DFT results

crystal & symmetry & lab value & method & remark & computed bandgap energy [eV] \\
\hline
Ca(H$_{2}$PO$_{4}$)$_{2}$·H$_{2}$O & P$\bar{1}$ & - & HSE06+D3 & - & 7.5 \\
Ba$_{2}$Ca$_{2}$OSb$_{2}$ & I4/mmm & - & HSE06 with spin-orbit coupling & - & 0.7 \\
CdGaSbTe & R3m & - & HSE06 & - & 0.6 \\
Cs$_{2}$GaLi$_{3}$O$_{4}$ & Ibam & - & HSE06 & - & 5.5 \\
FeAl (iron monoaluminide) & P4/mmm & FeAl (Pm-3m): band gap 0 eV (metallic, no gap) & r²SCAN & - & 0.0 \\
Al2Se2S & Cc & - & DD-r²SCANH with spin-orbit coupling & - & 4.4 \\
InLuO$_{3}$ & Ibca & - & r²SCANh & - & 3.5 \\
chalcopyrite silver indium telluride & - & band gap 1.04 eV & HSE06 & - & 1.0 \\
AlBCu$_{2}$O$_{4}$ & I$\bar{4}$ & - & HSE06 & - & 2.2 \\
NaO$_{6}$Pr$_{2}$Ru & P2$_{1}$/c & - & HSE06 & 4f levels left out & 2.8 \\
Cl$_{6}$Mg$_{2}$Pb & P$\bar{3}$1m & - & HSE06 & - & 4.9 \\
MgO$_{9}$Sb$_{2}$Sr$_{3}$ & P$\bar{3}$m1 & - & HSE06 & - & 3.0 \\
AuBi$_{2}$Na$_{2}$ & C2/m & - & HSE06 & - & 0.0 \\
La2RhSi3 & P6/mmm & - & r²SCAN & - & 0.0 \\
millerite (nickel(II) sulfide) & - & NiS (hexagonal NiAs-type, low-temperature phase, P63/mmc): band gap 0.15 eV (single crystal, optical reflectivity) & r²SCAN & - & 0.0 \\